Relaxed structures from a DFT study of Au on Mo's site in MoO3 (Pnma)

They can include metastable forms and reference structures, such as a clean host or a free molecule. Learned potentials proposed many of the starting structures, and made any amorphous part.

A periodic cell (AuMo31O96, charge +1, net moment 2 μB), relaxed in HSE06 with forces of up to 0.53 eV/Å left:
128
Lattice="0 7.3568 -7.8071 0 -7.3568 -7.8071 -13.7642 0 0" pbc="T T T"
O -10.782 0.922 -14.273
Mo -5.455 0.92 -13.97
O -11.959 0.92 -13.869
O -1.208 -0.92 -13.789
O -3.812 0.919 -13.831
O -5.98 -0.917 -13.658
O -7.827 0.921 -13.603
O -9.876 -1.084 -13.483
Mo -8.235 -0.946 -13.295
Mo -1.405 -0.924 -12.073
Mo -1.404 2.761 -12.072
O -3.038 -0.876 -11.879
O -3.037 2.714 -11.879
O -5.688 -2.756 -11.775
O -0.903 -2.74 -11.756
O -12.825 -0.869 -11.78
O -5.672 0.921 -11.781
O -0.804 0.919 -11.805
O -12.826 2.707 -11.777
O -10.691 -2.797 -11.555
O -8.056 -0.935 -11.59
O -8.055 2.777 -11.59
O -10.753 0.919 -11.548
Mo -12.334 -2.755 -11.447
Mo -12.387 0.919 -11.278
Mo -5.465 -2.755 -10.07
Mo -5.478 0.92 -10.069
Mo -5.464 4.596 -10.07
O -1.272 -4.567 -9.859
O -3.823 -2.729 -9.924
O -1.204 -0.876 -9.865
O -3.839 0.92 -9.892
O -1.204 2.713 -9.866
O -3.823 4.568 -9.924
O -5.975 -4.592 -9.755
O -5.994 -0.921 -9.752
O -5.994 2.762 -9.751
O -7.819 -2.772 -9.711
O -12.586 -2.687 -9.748
O -7.777 0.92 -9.726
O -12.584 4.529 -9.749
O -7.817 4.613 -9.711
O -9.934 -0.89 -9.603
O -12.556 0.917 -9.587
O -9.933 2.732 -9.604
O -9.943 -4.732 -9.534
Mo -8.295 -4.611 -9.402
Mo -8.293 -0.919 -9.408
Mo -8.293 2.76 -9.408
Mo -1.508 -4.554 -8.151
Mo -1.437 -0.905 -8.154
Mo -1.437 2.742 -8.155
Mo -1.507 6.392 -8.151
Au -12.577 -6.438 -7.963
O -3.144 -4.49 -7.973
O -3.075 -0.907 -7.984
O -3.075 2.745 -7.984
O -3.144 6.328 -7.975
O -5.69 -6.436 -7.865
O -1.151 -6.438 -7.862
O -12.914 -4.522 -7.918
O -5.651 -2.751 -7.871
O -5.668 0.92 -7.871
O -5.651 4.593 -7.871
O -12.915 6.36 -7.914
O -0.929 -2.733 -7.842
O -12.857 -0.903 -7.788
O -0.905 0.919 -7.802
O -12.858 2.741 -7.792
O -0.929 4.57 -7.842
O -8.065 -4.615 -7.7
O -10.708 -2.779 -7.736
O -8.09 -0.913 -7.702
O -8.09 2.755 -7.702
O -10.708 4.618 -7.737
O -8.066 6.458 -7.699
O -10.709 0.92 -7.628
Mo -12.343 -2.758 -7.532
Mo -12.347 0.919 -7.489
Mo -12.342 4.595 -7.532
Mo -5.457 -2.747 -6.163
Mo -5.443 0.92 -6.166
Mo -5.457 4.588 -6.163
O -1.207 -4.601 -5.982
O -3.818 -2.754 -5.963
O -3.802 0.92 -6.003
O -3.818 4.595 -5.963
O -5.979 -4.599 -5.851
O -1.242 -0.933 -5.947
O -1.241 2.77 -5.947
O -12.52 -2.781 -5.814
O -7.724 -2.741 -5.824
O -5.967 -0.91 -5.846
O -12.586 0.921 -5.758
O -7.777 0.921 -5.813
O -5.966 2.752 -5.847
O -12.519 4.615 -5.814
O -7.724 4.582 -5.824
O -9.875 -4.431 -5.674
O -9.921 -0.935 -5.717
O -9.921 2.778 -5.718
Mo -8.234 -4.569 -5.487
Mo -8.283 -0.913 -5.508
Mo -8.283 2.755 -5.508
Mo -1.455 -0.924 -4.24
Mo -1.455 2.762 -4.24
O -3.091 -0.931 -4.062
O -3.091 2.769 -4.063
O -5.687 -2.76 -3.968
O -5.646 0.921 -3.969
O -0.951 0.919 -3.959
O -0.903 -2.778 -3.948
O -12.858 -0.933 -3.95
O -12.859 2.771 -3.947
O -8.114 -0.918 -3.796
Mo -12.357 0.919 -3.764
O -10.715 0.92 -3.78
O -8.114 2.761 -3.796
O -10.691 -2.721 -3.749
Mo -12.334 -2.764 -3.64
Mo -5.463 0.921 -2.259
O -1.27 -0.954 -2.052
O -3.824 0.92 -2.054
O -12.744 0.917 -2.05
O -5.974 -0.924 -1.948
O -7.743 0.921 -1.926
O -9.943 -0.785 -1.727
Mo -8.295 -0.904 -1.595

A periodic cell (AuMo31O96, net moment 1 μB), relaxed in HSE06 with forces of up to 0.23 eV/Å left:
128
Lattice="0 7.3568 -7.8071 0 -7.3568 -7.8071 -13.7642 0 0" pbc="T T T"
O -10.595 0.913 -14.139
Mo -5.454 0.921 -13.97
O -11.846 0.916 -13.911
O -1.226 -0.923 -13.793
O -3.812 0.92 -13.844
O -5.974 -0.917 -13.657
O -7.85 0.92 -13.589
O -9.855 -1.197 -13.457
Mo -8.234 -0.954 -13.287
Mo -1.411 -0.919 -12.078
Mo -1.411 2.758 -12.078
O -3.047 -0.866 -11.881
O -3.047 2.707 -11.882
O -5.695 -2.757 -11.773
O -0.919 -2.736 -11.76
O -12.825 -0.873 -11.805
O -5.669 0.922 -11.782
O -0.822 0.919 -11.822
O -12.824 2.71 -11.803
O -8.034 -0.942 -11.581
O -8.034 2.785 -11.581
Mo -12.343 -2.757 -11.453
O -10.697 -2.823 -11.53
O -10.717 0.918 -11.516
Mo -12.361 0.919 -11.337
Mo -5.46 -2.754 -10.07
Mo -5.476 0.921 -10.068
Mo -5.46 4.596 -10.07
O -1.267 -4.564 -9.86
O -3.819 -2.715 -9.942
O -1.215 -0.873 -9.879
O -3.837 0.921 -9.892
O -1.216 2.71 -9.88
O -3.819 4.557 -9.943
O -12.616 -2.681 -9.759
O -12.614 4.521 -9.762
O -5.967 -4.591 -9.75
O -7.815 -2.774 -9.704
O -5.988 -0.919 -9.75
O -7.778 0.921 -9.727
O -5.988 2.761 -9.748
O -7.814 4.615 -9.703
O -9.933 -0.897 -9.603
O -12.582 0.917 -9.644
O -9.932 2.737 -9.604
O -9.937 -4.741 -9.53
Mo -8.294 -4.612 -9.395
Mo -8.294 -0.919 -9.41
Mo -8.294 2.761 -9.411
Mo -1.516 -4.58 -8.151
Mo -1.432 -0.915 -8.166
Mo -1.433 2.754 -8.167
Mo -1.515 6.418 -8.152
Au -12.463 -6.439 -7.952
O -3.15 -4.421 -7.982
O -3.073 -0.918 -7.981
O -3.073 2.758 -7.981
O -3.151 6.261 -7.984
O -5.7 -6.436 -7.863
O -1.3 -6.437 -7.874
O -12.929 -4.505 -7.888
O -5.638 -2.746 -7.872
O -5.663 0.92 -7.872
O -5.637 4.589 -7.872
O -12.931 6.342 -7.888
O -10.735 -2.781 -7.758
O -0.929 -2.724 -7.843
O -12.886 -0.895 -7.809
O -0.919 0.92 -7.814
O -12.888 2.733 -7.813
O -10.736 4.62 -7.762
O -0.929 4.562 -7.844
O -8.063 -4.613 -7.692
O -8.083 -0.91 -7.703
O -10.73 0.921 -7.655
O -8.084 2.752 -7.703
O -8.066 6.457 -7.691
Mo -12.372 -2.768 -7.529
Mo -12.372 0.919 -7.505
Mo -12.372 4.605 -7.53
Mo -5.454 -2.743 -6.161
Mo -5.432 0.92 -6.166
Mo -5.453 4.584 -6.161
O -1.225 -4.596 -5.986
O -3.792 0.92 -6.007
O -5.974 -4.598 -5.851
O -3.818 -2.747 -5.946
O -1.254 -0.926 -5.941
O -1.254 2.764 -5.94
O -3.816 4.589 -5.946
O -12.528 -2.753 -5.804
O -7.696 -2.732 -5.825
O -5.956 -0.904 -5.843
O -12.601 0.922 -5.776
O -7.774 0.921 -5.814
O -5.954 2.746 -5.844
O -12.525 4.59 -5.805
O -7.693 4.572 -5.825
O -9.857 -4.331 -5.651
O -9.912 -0.946 -5.721
O -9.911 2.789 -5.721
Mo -8.235 -4.563 -5.48
Mo -8.277 -0.914 -5.507
Mo -8.276 2.756 -5.507
Mo -1.456 -0.925 -4.235
Mo -1.456 2.763 -4.235
O -3.095 2.762 -4.05
O -5.696 -2.759 -3.966
O -0.918 -2.781 -3.953
O -3.095 -0.922 -4.05
O -5.636 0.922 -3.965
O -0.957 0.919 -3.954
O -12.88 -0.934 -3.948
O -12.882 2.773 -3.946
O -8.109 -0.916 -3.794
O -10.727 0.92 -3.791
O -8.109 2.758 -3.794
O -10.696 -2.698 -3.727
Mo -12.374 0.92 -3.748
Mo -12.342 -2.761 -3.649
Mo -5.459 0.921 -2.254
O -1.266 -0.953 -2.053
O -12.739 0.919 -2.046
O -3.823 0.92 -2.04
O -5.967 -0.923 -1.944
O -7.735 0.921 -1.921
O -9.937 -0.781 -1.726
Mo -8.294 -0.903 -1.587

A periodic cell (AuMo31O96, charge -1), relaxed in HSE06 with forces of up to 0.34 eV/Å left:
128
Lattice="0 7.3568 -7.8071 0 -7.3568 -7.8071 -13.7642 0 0" pbc="T T T"
Mo -5.44 0.913 -13.977
O -3.802 0.882 -13.801
O -1.293 -0.984 -13.728
O -5.963 -0.927 -13.666
O -9.889 -0.866 -13.607
O -7.731 0.923 -13.646
Mo -8.259 -0.917 -13.355
O -12.338 0.773 -13.433
Mo -1.375 2.717 -12.052
Mo -1.407 -0.953 -12.015
O -3.022 2.747 -11.925
O -5.673 -2.766 -11.786
O -3.047 -0.956 -11.785
O -5.653 0.923 -11.788
O -0.932 0.889 -11.765
O -0.902 -2.814 -11.707
O -12.894 -1.009 -11.735
O -12.841 2.762 -11.687
O -10.688 -2.764 -11.625
O -8.091 -0.934 -11.644
Mo -12.218 0.876 -11.568
O -8.051 2.769 -11.622
O -10.566 0.9 -11.485
Mo -12.329 -2.762 -11.39
Mo -5.452 -2.763 -10.078
Mo -5.45 0.919 -10.078
Mo -5.442 4.587 -10.078
O -3.815 -2.776 -9.911
O -3.813 0.929 -9.903
O -1.291 2.723 -9.864
O -3.804 4.544 -9.933
O -5.967 -4.6 -9.761
O -1.316 -4.61 -9.789
O -1.225 -0.954 -9.832
O -5.965 -0.92 -9.775
O -12.583 0.837 -9.824
O -7.769 0.921 -9.755
O -5.971 2.756 -9.763
O -9.9 -4.641 -9.655
O -7.76 -2.764 -9.739
O -12.463 -2.624 -9.689
O -12.551 4.614 -9.69
O -7.774 4.606 -9.74
O -9.906 -0.932 -9.644
O -9.92 2.79 -9.614
Mo -8.266 -4.599 -9.445
Mo -8.277 -0.916 -9.439
Mo -8.285 2.761 -9.441
Mo -1.475 2.716 -8.152
Mo -1.53 -4.625 -8.081
O -12.885 -4.357 -8.096
Mo -1.449 -0.954 -8.128
Mo -1.488 6.401 -8.103
O -3.095 -0.936 -7.956
O -3.135 6.292 -7.958
O -5.653 -6.442 -7.878
O -3.168 -4.513 -7.889
O -5.646 -2.748 -7.879
O -5.656 0.911 -7.883
O -12.92 2.724 -7.918
O -3.116 2.707 -7.929
O -5.634 4.591 -7.883
O -1.195 -6.461 -7.822
O -0.947 -2.764 -7.798
O -12.932 -0.897 -7.791
O -10.716 0.918 -7.756
O -0.944 0.894 -7.832
O -0.983 4.51 -7.801
O -8.094 -4.614 -7.73
O -10.654 -2.489 -7.666
O -8.084 -0.911 -7.726
O -8.069 2.751 -7.731
O -10.757 4.608 -7.656
O -13.054 6.238 -7.662
O -8.018 6.454 -7.737
O -11.67 -4.91 -7.562
Mo -12.36 0.931 -7.576
Au -12.229 -6.728 -7.538
Mo -12.294 -2.636 -7.483
Mo -12.399 4.508 -7.454
Mo -5.449 -2.752 -6.168
Mo -5.45 0.912 -6.173
Mo -5.446 4.587 -6.169
O -1.13 -4.62 -5.96
O -3.816 -2.717 -5.964
O -3.814 0.889 -5.987
O -3.813 4.573 -5.959
O -5.944 -4.596 -5.87
O -5.979 -0.918 -5.854
O -1.241 -0.914 -5.914
O -12.546 0.96 -5.864
O -1.206 2.684 -5.907
O -5.963 2.752 -5.865
O -7.766 4.597 -5.862
O -7.771 -2.758 -5.848
O -12.54 -2.745 -5.779
O -7.758 0.918 -5.839
O -9.894 -4.633 -5.698
O -9.919 -0.879 -5.696
O -9.917 2.74 -5.732
O -12.571 4.373 -5.742
Mo -8.26 -4.598 -5.525
Mo -8.283 -0.914 -5.53
Mo -8.281 2.758 -5.546
Mo -1.398 -0.946 -4.204
Mo -1.404 2.72 -4.202
O -5.677 -2.764 -3.978
O -3.039 -0.923 -3.991
O -5.634 0.921 -3.973
O -3.049 2.705 -4.037
O -0.886 -2.781 -3.926
O -12.872 -0.924 -3.903
O -0.86 0.884 -3.851
O -10.692 -2.754 -3.762
O -8.077 -0.923 -3.816
O -10.728 0.901 -3.825
O -8.069 2.764 -3.836
O -12.869 2.687 -3.72
Mo -12.339 -2.795 -3.587
Mo -12.344 0.872 -3.499
Mo -5.439 0.915 -2.263
O -3.803 0.924 -2.059
O -1.22 -0.977 -1.998
O -5.941 -0.926 -1.961
O -7.737 0.918 -1.95
O -12.36 0.709 -1.764
O -9.914 -0.846 -1.747
Mo -8.268 -0.913 -1.633

A periodic cell (AuMo31O96, charge -2, net moment 1 μB), relaxed in HSE06 with forces of up to 0.17 eV/Å left:
128
Lattice="0 7.3568 -7.8071 0 -7.3568 -7.8071 -13.7642 0 0" pbc="T T T"
Mo -5.475 0.926 -13.991
O -3.824 0.927 -13.842
O -5.979 -0.915 -13.674
O -1.233 -0.938 -13.739
O -7.751 0.928 -13.716
O -9.941 -0.826 -13.619
O -12.444 0.905 -13.639
Mo -8.303 -0.898 -13.379
Mo -1.435 -0.929 -12.025
Mo -1.432 2.774 -12.027
O -3.073 -0.903 -11.854
O -5.726 -2.766 -11.806
O -5.642 0.933 -11.813
O -0.889 0.926 -11.774
O -3.068 2.749 -11.837
O -0.925 -2.757 -11.696
O -10.745 -2.615 -11.677
O -12.937 -0.907 -11.689
O -8.137 -0.855 -11.678
O -8.07 2.706 -11.661
O -12.905 2.755 -11.699
O -10.77 0.892 -11.618
Mo -12.356 -2.734 -11.396
Mo -12.401 0.918 -11.372
Mo -5.557 -2.801 -10.092
Mo -5.452 0.903 -10.097
Mo -5.455 4.575 -10.079
O -3.911 -2.647 -9.889
O -3.807 0.915 -9.893
O -3.809 4.566 -9.893
O -5.828 -4.627 -9.764
O -1.221 -4.572 -9.805
O -10.028 -4.207 -9.8
O -7.671 -2.647 -9.752
O -5.956 -0.872 -9.776
O -1.253 -0.883 -9.833
O -5.956 2.743 -9.757
O -1.232 2.728 -9.835
O -7.727 4.53 -9.813
O -12.507 -2.71 -9.679
O -12.561 0.922 -9.668
O -7.74 0.91 -9.74
O -9.928 2.71 -9.658
O -12.538 4.559 -9.686
O -9.9 -1.007 -9.619
Mo -8.282 2.686 -9.458
Mo -8.25 -1.008 -9.404
Mo -8.955 -5.192 -8.972
O -9.988 -6.249 -8.139
Mo -1.517 -4.58 -8.103
Mo -1.431 -0.912 -8.115
Mo -1.427 2.754 -8.12
Mo -1.509 6.424 -8.097
O -3.153 -4.439 -7.989
O -5.707 -6.458 -7.888
O -5.662 -2.735 -7.863
O -3.063 -0.887 -7.894
O -5.64 0.927 -7.87
O -3.064 2.746 -7.921
O -5.66 4.582 -7.869
O -3.141 6.267 -7.933
O -1.297 -6.434 -7.82
O -12.899 -4.509 -7.769
O -0.939 -2.726 -7.8
O -12.894 -0.896 -7.781
O -0.901 0.923 -7.782
O -12.89 2.733 -7.781
O -8.101 2.765 -7.755
O -0.928 4.565 -7.801
O -8.06 6.334 -7.764
O -12.918 6.352 -7.786
Au -12.436 -6.443 -7.717
O -8.106 -4.391 -7.651
O -8.071 -0.924 -7.661
O -10.736 0.909 -7.668
O -10.717 -2.752 -7.562
O -10.724 4.587 -7.616
Mo -12.365 4.594 -7.458
Mo -12.359 -2.755 -7.447
Mo -12.367 0.917 -7.449
Mo -5.469 -2.746 -6.166
Mo -5.474 0.925 -6.162
Mo -5.489 4.595 -6.157
O -3.823 -2.754 -5.968
O -3.831 0.952 -5.952
O -5.968 -4.598 -5.881
O -1.249 -4.574 -5.937
O -1.21 -0.895 -5.888
O -1.24 2.742 -5.885
O -6.001 2.762 -5.86
O -3.849 4.571 -5.943
O -7.757 -2.742 -5.759
O -5.952 -0.912 -5.846
O -7.756 0.918 -5.848
O -7.794 4.616 -5.831
O -9.94 -4.646 -5.711
O -12.616 -2.701 -5.732
O -9.955 -0.887 -5.689
O -12.539 0.917 -5.72
O -9.963 2.729 -5.692
O -12.612 4.552 -5.749
Mo -8.291 -4.586 -5.567
Mo -8.304 -0.899 -5.563
Mo -8.308 2.766 -5.507
Mo -1.437 -0.908 -4.184
Mo -1.438 2.753 -4.177
O -5.644 -2.787 -3.979
O -3.076 -0.914 -4.032
O -5.673 0.91 -3.975
O -3.074 2.753 -3.983
O -0.924 -2.756 -3.891
O -0.912 0.922 -3.857
O -10.723 -2.81 -3.801
O -12.859 -0.902 -3.839
O -8.072 -0.924 -3.848
O -12.853 2.749 -3.849
O -8.097 2.722 -3.848
O -10.686 0.914 -3.709
Mo -12.355 -2.767 -3.591
Mo -12.328 0.927 -3.597
Mo -5.489 0.923 -2.264
O -3.846 0.825 -2.059
O -5.986 -0.964 -1.965
O -1.253 -0.944 -1.999
O -7.802 0.816 -1.973
O -9.916 -1.116 -1.878
O -12.548 0.925 -1.858
Mo -8.273 -1.034 -1.669

A periodic cell (AuMo31O96, charge -3), relaxed in HSE06 with forces of up to 0.21 eV/Å left:
128
Lattice="0 7.3568 -7.8071 0 -7.3568 -7.8071 -13.7642 0 0" pbc="T T T"
Mo -5.466 0.927 -13.981
O -3.817 0.924 -13.828
O -5.967 -0.916 -13.67
O -1.253 -0.944 -13.732
O -7.744 0.926 -13.696
O -9.928 -0.847 -13.601
O -12.466 0.918 -13.473
Mo -8.293 -0.904 -13.37
Mo -1.443 -0.916 -12.019
Mo -1.439 2.761 -12.021
O -5.713 -2.768 -11.804
O -3.085 -0.935 -11.848
O -5.642 0.929 -11.807
O -0.991 0.926 -11.752
O -3.079 2.783 -11.832
O -0.937 -2.772 -11.7
O -10.759 -2.645 -11.685
O -12.944 -0.962 -11.689
O -8.116 -0.878 -11.667
O -12.908 2.81 -11.695
Mo -12.285 0.914 -11.587
O -8.044 2.718 -11.649
O -10.637 0.881 -11.534
Mo -12.375 -2.736 -11.394
Mo -5.546 -2.802 -10.088
Mo -5.447 0.901 -10.091
Mo -5.45 4.577 -10.071
O -3.903 -2.646 -9.877
O -3.803 0.914 -9.896
O -3.806 4.572 -9.88
O -5.815 -4.629 -9.759
O -1.235 -4.581 -9.796
O -10.007 -4.199 -9.784
O -5.948 -0.875 -9.773
O -1.278 -0.916 -9.838
O -12.616 0.923 -9.836
O -5.948 2.743 -9.756
O -1.255 2.761 -9.842
O -7.713 4.541 -9.804
O -12.511 -2.77 -9.672
O -7.649 -2.666 -9.738
O -7.748 0.904 -9.741
O -9.914 2.76 -9.656
O -12.543 4.624 -9.678
O -9.888 -1.066 -9.611
Mo -8.273 2.69 -9.465
Mo -8.243 -1.023 -9.404
Mo -8.938 -5.181 -8.956
O -9.96 -6.244 -8.131
Mo -1.521 -4.58 -8.094
Mo -1.436 -0.915 -8.124
Mo -1.431 2.757 -8.13
Mo -1.511 6.424 -8.089
O -3.16 -4.422 -7.973
O -5.698 -6.453 -7.878
O -5.655 -2.737 -7.856
O -3.071 -0.885 -7.889
O -5.633 0.927 -7.872
O -12.901 2.75 -7.852
O -3.071 2.744 -7.919
O -5.657 4.582 -7.866
O -3.145 6.249 -7.921
O -1.333 -6.435 -7.812
O -0.95 -2.728 -7.796
O -12.908 -0.912 -7.849
O -10.729 0.903 -7.783
O -0.917 0.923 -7.821
O -8.079 2.764 -7.759
O -0.938 4.566 -7.797
O -8.052 6.343 -7.754
O -12.928 -4.512 -7.709
O -8.057 -0.929 -7.663
O -12.944 6.357 -7.718
Au -12.484 -6.439 -7.594
O -8.087 -4.388 -7.618
O -10.723 -2.77 -7.557
Mo -12.365 0.917 -7.575
O -10.729 4.604 -7.617
Mo -12.369 -2.75 -7.453
Mo -12.374 4.589 -7.465
Mo -5.461 -2.744 -6.159
Mo -5.467 0.925 -6.162
Mo -5.482 4.592 -6.153
O -3.817 -2.741 -5.963
O -3.826 0.952 -5.95
O -5.951 -4.596 -5.867
O -1.267 -4.569 -5.93
O -1.219 -0.885 -5.902
O -7.745 0.917 -5.858
O -1.249 2.731 -5.898
O -5.992 2.76 -5.858
O -3.842 4.56 -5.943
O -5.946 -0.909 -5.843
O -12.531 0.921 -5.847
O -12.619 4.496 -5.759
O -7.782 4.613 -5.836
O -9.931 -4.632 -5.685
O -7.745 -2.735 -5.745
O -12.625 -2.648 -5.743
O -9.946 -0.879 -5.703
O -9.959 2.719 -5.723
Mo -8.284 -4.583 -5.559
Mo -8.299 -0.896 -5.561
Mo -8.309 2.762 -5.526
Mo -1.432 -0.912 -4.197
Mo -1.436 2.756 -4.189
O -5.634 -2.777 -3.972
O -3.075 -0.911 -4.029
O -5.666 0.91 -3.974
O -3.075 2.747 -3.981
O -0.933 -2.742 -3.896
O -0.914 0.922 -3.861
O -12.894 2.729 -3.853
O -8.106 2.716 -3.865
O -10.735 -2.787 -3.808
O -12.895 -0.881 -3.849
O -8.073 -0.908 -3.844
O -10.728 0.918 -3.723
Mo -12.371 -2.768 -3.588
Mo -12.369 0.926 -3.546
Mo -5.482 0.922 -2.262
O -3.841 0.817 -2.052
O -5.979 -0.96 -1.957
O -1.262 -0.935 -1.99
O -7.781 0.825 -1.963
O -9.904 -1.105 -1.873
O -12.544 0.922 -1.809
Mo -8.263 -1.024 -1.66

A periodic cell (AuMo31O96, charge -4, net moment 1 μB), relaxed in HSE06 with forces of up to 0.26 eV/Å left:
128
Lattice="0 7.3568 -7.8071 0 -7.3568 -7.8071 -13.7642 0 0" pbc="T T T"
Mo -5.452 0.928 -13.977
O -3.807 0.927 -13.821
O -5.955 -0.916 -13.669
O -1.24 -0.937 -13.717
O -7.731 0.927 -13.692
O -9.921 -0.823 -13.59
Mo -8.286 -0.901 -13.368
O -12.404 0.912 -13.325
Mo -1.445 -0.912 -12.011
Mo -1.439 2.755 -12.011
O -3.094 -0.936 -11.855
O -5.696 -2.767 -11.802
O -5.644 0.929 -11.806
O -3.086 2.784 -11.832
O -0.953 -2.772 -11.695
O -10.771 -2.646 -11.713
O -8.101 -0.883 -11.664
O -1.007 0.924 -11.732
O -12.964 -0.955 -11.633
O -8.036 2.721 -11.646
O -12.925 2.799 -11.644
Mo -12.261 0.911 -11.528
Mo -12.39 -2.739 -11.412
O -10.611 0.876 -11.411
Mo -5.53 -2.803 -10.084
Mo -5.441 0.903 -10.089
Mo -5.439 4.582 -10.065
O -3.889 -2.658 -9.865
O -3.799 0.914 -9.904
O -3.799 4.586 -9.866
O -5.809 -4.628 -9.758
O -1.233 -4.588 -9.815
O -9.963 -4.153 -9.802
O -5.934 -0.876 -9.771
O -1.321 -0.911 -9.834
O -5.938 2.745 -9.756
O -1.291 2.75 -9.838
O -7.704 4.548 -9.801
O -12.514 -2.779 -9.692
O -7.629 -2.672 -9.734
O -12.655 0.921 -9.734
O -7.749 0.904 -9.739
O -12.556 4.62 -9.695
O -9.874 -1.098 -9.604
O -9.903 2.786 -9.639
Mo -8.264 2.696 -9.465
Mo -8.233 -1.028 -9.405
Mo -8.908 -5.149 -8.98
O -9.946 -6.218 -8.175
Mo -1.467 -4.596 -8.107
Mo -1.478 -0.908 -8.121
Mo -1.474 2.744 -8.127
Mo -1.463 6.433 -8.103
O -5.686 -6.449 -7.875
O -3.114 -4.475 -7.942
O -5.645 -2.741 -7.853
O -12.955 -0.924 -7.85
O -3.117 -0.866 -7.881
O -5.629 0.928 -7.872
O -3.119 2.721 -7.92
O -5.652 4.586 -7.865
O -3.105 6.297 -7.887
O -1.229 -6.437 -7.818
O -13.028 -4.446 -7.755
O -1.014 -2.708 -7.796
O -10.726 0.896 -7.795
O -0.969 0.92 -7.801
O -12.948 2.753 -7.848
O -8.056 2.767 -7.759
O -1.005 4.54 -7.796
O -13.045 6.286 -7.771
O -8.054 6.355 -7.754
O -8.041 -0.932 -7.663
O -8.068 -4.391 -7.613
O -10.769 -2.808 -7.567
Mo -12.373 0.912 -7.643
O -10.778 4.635 -7.626
Au -12.29 -6.454 -7.54
Mo -12.423 -2.754 -7.451
Mo -12.431 4.587 -7.466
Mo -5.447 -2.745 -6.156
Mo -5.464 0.926 -6.161
Mo -5.469 4.594 -6.152
O -3.806 -2.743 -5.962
O -5.94 -4.595 -5.86
O -1.257 -4.579 -5.914
O -1.246 -0.893 -5.904
O -12.562 0.915 -5.904
O -7.743 0.917 -5.862
O -3.827 0.954 -5.942
O -1.282 2.733 -5.9
O -5.985 2.762 -5.857
O -3.832 4.556 -5.947
O -5.937 -0.91 -5.843
O -7.776 4.619 -5.84
O -9.921 -4.655 -5.682
O -12.662 -2.676 -5.727
O -7.738 -2.739 -5.743
O -9.937 -0.9 -5.716
O -9.95 2.738 -5.746
O -12.669 4.523 -5.748
Mo -8.277 -4.585 -5.558
Mo -8.295 -0.9 -5.566
Mo -8.304 2.766 -5.538
Mo -1.436 -0.915 -4.199
Mo -1.44 2.754 -4.191
O -5.622 -2.772 -3.968
O -3.081 -0.912 -4.02
O -5.661 0.911 -3.973
O -3.082 2.744 -3.967
O -0.947 -2.745 -3.89
O -12.908 -0.893 -3.881
O -0.925 0.919 -3.877
O -12.912 2.737 -3.891
O -8.102 2.718 -3.875
O -10.739 -2.793 -3.817
O -8.067 -0.908 -3.848
O -10.703 0.925 -3.821
Mo -12.38 -2.769 -3.601
Mo -12.349 0.924 -3.615
Mo -5.472 0.923 -2.26
O -3.833 0.819 -2.051
O -5.971 -0.955 -1.953
O -1.268 -0.933 -2.009
O -7.767 0.83 -1.972
O -9.896 -1.095 -1.884
O -12.468 0.922 -1.904
Mo -8.259 -1.014 -1.664
